First-principles data

formula	space group	case	theory	remark	result	experimental value
GeSn2N4	P21/m	+1% uniaxial strain along [001]	AM05	-	volume per atom 16 A^3/atom	-
orthorhombic GeSi2O6	No. 21	-	GLLB-SC	-	electron effective mass m* 0.60 m_0	-
VOBr (vanadium(III) oxide bromide)	-	two-dimensional (2D) nanosheet, +4% uniaxial strain along the shortest lattice vector	DFT (PBE)	-	magnetic moment per atom 0.7 μ_B/atom	-
SnS2 (stannic sulfide)	-	two-dimensional (2D) nanosheet	LAK	-	conduction band minimum below the vacuum level 4.4 eV	-
Mg4SSe2Te	Cm	-	DFT-LDA	-	ΔE_f -1.2 eV per atom	-
rhombohedral Mg2TiSiO6	No. 146	uniaxial [11-20] strain of +1.2%	DFT (PBEsol)	doubtful	electron effective mass m* 4.26 m_0	-
hexagonal CdZnS2	No. 187	initial space group Amm2	DFT (PBEsol)	-	ρ_calc 4.665 g/cc; mean distance to the closest neighbouring atom 2.424 Å; lattice constant a 4.199 Å; cell parameter along the c axis 5.639 Å; min. NN distance for Cd 2.424 Å	-
1T-hafnium(IV) selenide	-	-	optB88-vdW	without LO-TO splitting	maximum zone-center phonon frequency (no LO-TO splitting) 212 1/cm	-
hexagonal Ga2SeS	No. 187	uniaxial [1-100] strain of -1.6%	MACE-MPA-0+D3(BJ) (machine-learned potential)	-	volume per atom 23 A^3/atom	-
orthorhombic BaPbPI	No. 25	-	revTPSS	doubtful: it includes the strain energy of another functional's geometry	ΔE_f -0.6 eV per atom	-
tetragonal ZrWTe8	No. 89	under biaxial strain of +2.4% in the (001) plane	DFT (PBEsol)	-	volume per atom 30 A^3/atom	-
orthorhombic Li2Ga	No. 63	-	r2SCAN meta-GGA	doubtful	cell parameter along the b axis 9.337 Å; mean distance to the closest neighbouring atom 2.624 Å; shortest bond length from Li to its first coordination sphere 2.637 Å	a = 4.562, b = 9.542, c = 4.364 Å (X-ray diffraction, on the paper's own axes)
tetragonal Ge2Si	No. 119	+2% biaxial (001) strain at constant perpendicular cell length	DFT-LDA	-	calculated electronic band gap 0.3 eV	-
tetragonal La2GaAlO6	No. 123	-	PET-OMat-S (machine-learned potential)	-	G_VRH 109.8 GPa; Hill-averaged Young's modulus 274.5 GPa; C11 312.1 GPa; C12 119.3 GPa; C13 118.7 GPa; C33 309.5 GPa	-
NbSn2SSe5	-	sheet, +2% biaxial strain in its plane	DFT (PBE)	-	calculated electronic band gap 0.0 eV	-
tetragonal BaPbNb2O6	No. 99	under biaxial strain of +1% in the (001) plane	DFT (PBEsol)	doubtful	energy difference ΔE with respect to the unstrained lattice 2.726 meV/atom	-
tetragonal SrCaPI	No. 123	-	DFT (PBEsol)	-	lowest optical phonon frequency at Γ (imaginary shown as negative) -28.24 1/cm	-
C15 ZrZn2	No. 227	uniaxial [001] strain of -2%	optB88-vdW	-	near-Fermi-level density of states (DOS, window half-width ≈ 0.2 eV) 1.227 states/eV per atom; energy difference ΔE with respect to the unstrained lattice 3.511 meV/atom; axial stress under uniaxial loading (tensile positive) -3.496 GPa	-
trigonal AlGaSb2	No. 156	-	PET-OMAD-S (machine-learned potential)	-	ΔE_f -0.1 eV per atom	-
orthorhombic SnGeO4	No. 65	under biaxial strain of +1% in the (001) plane	HSE06@PBE	-	calculated electronic band gap 2.2 eV	-
orthorhombic DyMo2Co10	No. 71	-	DFT (PBE)	-	ΔE_f 0.0 eV per atom	-
2H Cu3Al martensite	-	-	DFT (PBEsol)	-	ΔE_f -0.2 eV per atom	Cu3Al (phase not stated): formation enthalpy = -16.8 kcal/mol (298 K)
orthorhombic CdCoTi2O6	No. 26	-	PBE+U	-	magnetic moment per atom 0.3 μ_B/atom	-
Fe2CoNi	Fm-3m	at 6 GPa	DFT (PBEsol)	-	volume per atom 11 A^3/atom	-